| Crystal | Space group | Case | Theory | Volume [Å³/atom] | experimental value |
|---|---|---|---|---|---|
| Co₃PtNi₄ | P4/mmm | - | EAM (force field) | 11.4 | - |
| Ga4Se3S | Cm | Cm order with 44% unlike pairs | r2SCAN+D3(BJ)-ATM | 24.0 | - |
| ZnHg₂SSe₂ | P3m1 | under 6 GPa | r2SCAN | 19.8 | - |
| MgCa | Pm3̄m | - | MS-B86bl | 32.6 | - |
| FeCo₂Pt₄Ni | P2/m | -1% (100) biaxial strain | PBEsol | 12.9 | - |
| AuIn₂ | Fm3̄m | +1.5% (110) biaxial strain | HSE06 | 24.1 | unstrained AuIn2 (Fm-3m): volume = 22.91 Å³/atom (diffraction) |
| Ba₃NiO₄ | R3̄c | - | PET-OMat-S (machine-learned potential) | 19.2 | - |
| AlSc₇N₈ | R3̄m | - | PBEsol | 10.8 | - |
| MgHg3S4 | R3m | +0.8% biaxial strain in the (0001) plane | PBEsol | 24.9 | - |
| MgTi₃N | Pm3̄m | - | TPSS | 14.6 | - |
| Y₆TaO₁₂ | R3̄ | - | MACE-MPA-0 (machine-learned potential) | 14.0 | - |
| PbSnO3 | Fd-3m | at 6 GPa | r2SCAN+SOC | 14.4 | PbSnO3 (Fd-3m) at ambient pressure: volume = 15.39 Å³/atom (diffraction) |
| C₆Br₆ | P2₁/c | - | r2SCAN+rVV10 | 20.5 | - |
| CrSn2 | P6222 | -0.75% biaxial strain in the (0001) plane | SevenNet-0 (machine-learned potential) | 22.0 | unstrained CrSn2 (Fddd): volume = 19.68 Å³/atom (diffraction) |
| TaRuAgO₆ | P312 | - | MACE-MPA-0 (machine-learned potential) | 13.0 | - |
| In₃Ag₂Co₂Sb₃ | P3m1 | uniaxially strained by -1.2% along [11̄00] | HSEsol+SOC | 20.3 | - |